Cu2InAlSe3S [P1, #1] | r²SCAN | incompressibility 69 GPa
SrAg11Zn [C2/m, #12] | r²SCAN | incompressibility 83 GPa
cubic GeTe [Fm-3m] | r2SCAN+rVV10 | incompressibility 54 GPa; vs experimental value: GeTe (rhombohedral, R3m): bulk modulus = 38.7 GPa (ceramic, 300 K, derived from ultrasonic sound velocities)
Cs2CrCl4 [I4/mmm, #139] | r2SCAN+U+rVV10 | incompressibility 23 GPa
Ba2MgIr2Ga [Ibam, #72] | r²SCAN | incompressibility 37 GPa
ScCo2B2C [I4/mmm, #139] | r²SCAN | incompressibility 211 GPa
La6AsP4 [Cmcm, #63] | r2SCAN+rVV10 | incompressibility 66 GPa
Cs4CaNi3F12 [R-3m] | r2SCAN+U | incompressibility 52 GPa
C16H16Cl2O2Sn [Cc, #9] | r2SCAN+rVV10 | incompressibility 12 GPa
LaYTe3 [Pnma, #62] | r2SCAN+rVV10 | incompressibility 55 GPa
Ca2InRh3O8 [R3m, #160] | r²SCAN | incompressibility 156 GPa
Sr2BiAs2 [P4/mbm] | r2SCAN+rVV10 | incompressibility 49 GPa